In experiments on unstrained ScCo3B2 (P6/mmm), the volume is 10.23 Å³/atom (diffraction). According to DFT-PBEsol, ScCo3B2 (P6/mmm) (+2% uniaxial strain along [11-20]) has an atomic volume of 10.0 Å³ per atom.
When Ga2S3 (Cc) is measured, the density is 3.65 g/cm³ (298 K). According to r2SCAN+D3(BJ), Ga2S3 (Cmc21) has a unit cell dimension a of 3.629 angstrom, a lattice parameter b of 18.57 angstrom, a unit-cell parameter c of 5.923 angstrom, a calculated density of 3.921 g/cm³, a mean nearest-neighbour distance of 2.284 angstrom and an average distance d$_{avg}$ from S to the 3 nearest atoms of 2.377 angstrom.